DFT results

YSc₄CuS₈ (R3m) by hybrid DFT (HSE06) => calculated largest Eg near the Fermi energy 2.137 eV, calculated ε(lowest unoccupied) − ε(highest occupied) 2.137 eV
Mg₂AgAlTe₄ (I4̄2m) by DFT (PBEsol) => calculated largest Eg near the Fermi energy 1.664 eV, calculated ε(lowest unoccupied) − ε(highest occupied) 1.664 eV
Rb₂ThPbS₄ (P2/m), Br incorporated on the S sublattice (BrS) (next to 1 Pb, 3 Rb and 2 Th), 25% Br by DFT (PBEsol) (remark: doubtful: the cells may differ in a second way, such as a distortion that only some of them made, so their differences needn't come from the stated change) => calculated largest Eg near the Fermi energy 1.500 eV, calculated ε(lowest unoccupied) − ε(highest occupied) 0.000 eV
ilmenite-type calcium stannate, Se incorporated on the O sublattice (SeO), 1 in 24 by evGW0@PBEsol => calculated largest Eg near the Fermi energy 4.196 eV, calculated ε(lowest unoccupied) − ε(highest occupied) 4.196 eV [observed: undoped CaSnO3 (R-3): band gap = 4.4 eV (powder, optical absorption)]
ordered Ga₀.₆₂₅Al₀.₃₇₅Sb (Cm) by hybrid DFT (HSE06) => calculated largest Eg near the Fermi energy 1.034 eV, calculated ε(lowest unoccupied) − ε(highest occupied) 1.034 eV
Na3Ca3AlSb4 (P63mc) by DFT (r2SCAN) => calculated largest Eg near the Fermi energy 0.805 eV, calculated ε(lowest unoccupied) − ε(highest occupied) 0.805 eV
La₂Si₂O₇ (lanthanum disilicate) (P1), P incorporated on the O sublattice (PO) (site 1 of 14), 1 in 28 by hybrid DFT (HSE06) => calculated largest Eg near the Fermi energy 2.120 eV, calculated ε(lowest unoccupied) − ε(highest occupied) 1.903 eV, total spin moment ms of the cell 1 Bohr magnetons, largest atomic spin magnetic moment 0.384 Bohr magnetons
MgZn₂S₂Te (Imm2) by DFT (r2SCAN) => calculated largest Eg near the Fermi energy 1.648 eV, calculated ε(lowest unoccupied) − ε(highest occupied) 1.648 eV
TeAs₂ (P3̄m1) by r2SCAN50 (remark: doubtful) => calculated largest Eg near the Fermi energy 1.265 eV, calculated ε(lowest unoccupied) − ε(highest occupied) 1.265 eV
trirutile magnesium tantalate, P incorporated on the O sublattice (PO) (site 2 of 2), 1 in 24 by DFT (PBEsol) => calculated largest Eg near the Fermi energy 0.638 eV, calculated ε(lowest unoccupied) − ε(highest occupied) 0.638 eV [observed: MgTa2O6 (P42/mnm): optical gap = 4.28 eV (at an unstated temperature, from the absorption edge in transmission, on a single crystal)]
K₃NbO₈ (potassium niobium oxide) (#121), rubidium dopant on a potassium site (8-fold site), substitution level 1/12 by LC-ωPBE => calculated largest Eg near the Fermi energy 10.50 eV, calculated ε(lowest unoccupied) − ε(highest occupied) 10.50 eV
zinc-blende InAs (F-43m) by TPSSh (remark: doubtful) => calculated largest Eg near the Fermi energy 0.266 eV [observed: band gap = 0.36 eV (300 K)]
Sr3BSbO3 (P63/mmc) by sX-LDA => calculated largest Eg near the Fermi energy 2.504 eV, calculated ε(lowest unoccupied) − ε(highest occupied) 2.504 eV
orthorhombic beryllium silicon nitride, Nb incorporated on the Si sublattice (NbSi), 1 in 8 by r2SCAN+rVV10 => calculated largest Eg near the Fermi energy 2.987 eV, calculated ε(lowest unoccupied) − ε(highest occupied) 0.644 eV
ceria (cerium dioxide), K incorporated on the Ce sublattice (KCe), 1 in 8 by RS-DDH (remark: doubtful: the run may have ended in a false, metastable or unconverged electronic or spin state) => calculated largest Eg near the Fermi energy 2.960 eV, total spin moment ms of the cell 1 Bohr magnetons, largest atomic spin magnetic moment 0.071 Bohr magnetons [observed: undoped CeO2 (Fm-3m): band gap = 3.2 eV (bulk)]
scheelite hafnium germanate, Zn incorporated on the Ge sublattice (ZnGe), 1 in 4 by DFT (r2SCAN) => calculated largest Eg near the Fermi energy 4.464 eV, calculated ε(lowest unoccupied) − ε(highest occupied) 0.000 eV
ordered GaP₀.₂₅As₀.₇₅ (P4̄m2) by HISS => calculated largest Eg near the Fermi energy 2.074 eV, calculated ε(lowest unoccupied) − ε(highest occupied) 2.074 eV [observed: GaP0.25As0.75 (alloy, F-43m): band gap = 1.72 eV (film, photoluminescence)]
InGa₃Al₃N₇ (R3m) by r2SCAN+rVV10 => calculated largest Eg near the Fermi energy 1.460 eV, calculated ε(lowest unoccupied) − ε(highest occupied) 1.460 eV
V₂Si₂O₇ (Fd3̄m) by r2SCAN+rVV10 => calculated largest Eg near the Fermi energy 1.562 eV, calculated ε(lowest unoccupied) − ε(highest occupied) 1.562 eV
RbCrCl₃ (C2/c), neutral vacant Cl site (VCl) (site 3 of 3), 40-atom cell by RS-DDH (remark: not the ground state; doubtful) => calculated largest Eg near the Fermi energy 1.659 eV
SrP₂ (P2₁/c) by hybrid DFT (HSE06) => calculated largest Eg near the Fermi energy 1.443 eV, calculated ε(lowest unoccupied) − ε(highest occupied) 1.443 eV [observed: band gap = 1.3 eV (UV-vis spectroscopy)]
HAlSO₅ (C2/c), neutral vacant Al site (VAl), 32-atom cell by hybrid DFT (HSE06) => calculated largest Eg near the Fermi energy 5.689 eV, calculated ε(lowest unoccupied) − ε(highest occupied) 0.105 eV, total spin moment ms of the cell 3 Bohr magnetons, largest atomic spin magnetic moment 0.725 Bohr magnetons
In₄Al₂P₃As₃ (Pmm2) by PBE0 => calculated largest Eg near the Fermi energy 2.057 eV, calculated ε(lowest unoccupied) − ε(highest occupied) 2.057 eV
α-silver gallium oxide (R3̄m) by TPSSh => calculated largest Eg near the Fermi energy 1.498 eV, calculated ε(lowest unoccupied) − ε(highest occupied) 1.498 eV [observed: band gap = 2.5 eV (3-layer polytype, powder, diffuse reflectance)]